Computed values

r²SCAN run on VMn2 in I4/mmm finished: near-Fermi-level density of states (DOS, window half-width ≈ 0.2 eV) = 1.053 states/eV per atom, average Fermi velocity = 3.344 10⁵ m/s
revTPSS run on YCo2P2 in I4/mmm, -2.4% biaxial strain in the (100) plane, other dimensions held finished: calculated bandgap energy = 0.00 eV
PBEsol run on Hf2ScMn3Ge3 in Amm2 finished: bulk modulus = 114 GPa
PBEsol run on Pt2GeSi in Pmn21, using the Ni2GeSi cell parameters finished: λ = 0.286, electron mean free path λ (300 K) = 13.49 nm
r²SCAN run on InAl3PAs3 in Pmm2, pressurized to 8 GPa finished: static dielectric constant ε_0 = 10.3
LDA run on GaP in P63/mmc finished: average volume per atom = 16.5 Å³ per atom; vs observed: GaP (F-43m): volume 20.24 Å³/atom (diffraction)
PET-OMat-S (machine-learned potential) run on HgZn4Te5 in I-4m2, under +3.6% shear between [100] and [001] (remark: without LO-TO splitting) finished: highest Γ-point phonon frequency = 185 cm^-1
PET-OMat-S (machine-learned potential) run on ThTlInF6 in P-6, -1.5% biaxial strain in the (0001) plane finished: E(ε) − E(0) = 2.233 meV atom⁻¹, mean in-plane stress (negative in compression) = -1.360 GPa
PET-OMat-S (machine-learned potential) run on SrPbSO6 in P312 finished: second-order elastic constant C44 = 37.84 GPa, ν_VRH = 0.292, polycrystalline P-wave velocity = 5.076 km s⁻¹, transverse elastic wave velocity in the polycrystal = 2.749 km s⁻¹, Debye temperature Θ_D from the average sound velocity = 379.6 K
HSE06 run on Ag2HgSiSe3Te in Cm, (001) biaxial strain, ε = +1.5% finished: calculated min. direct gap = 0.799 eV, E(ε) − E(0) = 1.787 meV atom⁻¹, mean in-plane stress (negative in compression) = 0.699 GPa
r²SCAN run on SrO3 in Aea2, under +3% shear between [100] and [010] finished: average nearest-neighbor distance ⟨d_NN⟩ = 1.715 angstrom, smallest first-neighbour distance of oxygen = 1.449 angstrom, distance from oxygen to the furthest atom in its first coordination sphere = 1.451 angstrom
HSE06+D3(BJ) run on α-Bi2SeO5 in Aem2, +1.6% [001] uniaxial strain, lateral dimensions fixed finished: calculated bandgap energy = 4.10 eV
PBEsol run on VRuIrGa in F-43m finished: near-Fermi-level density of states (DOS, window half-width ≈ 0.2 eV) = 0.997 states/eV per atom, average Fermi velocity = 1.615 10⁵ m/s, spin polarisation near the Fermi level = 76.42 %, Voigt–Reuss–Hill shear modulus = 76.61 GPa, E_VRH = 209.4 GPa, second-order elastic constant C11 = 320.3 GPa
r²SCAN run on MgSF in C2/m finished: minimum optical phonon frequency ω_min at the Γ point (imaginary modes negative) = 111.9 cm^-1
LDA run on Cu2GeS3 in Imm2 finished: near-Fermi-level density of states (DOS, window half-width ≈ 0.2 eV) = 0.093 states/eV per atom
r²SCAN run on FrGe2F5 in I4/mmm finished: formation enthalpy = -2.20 eV/atom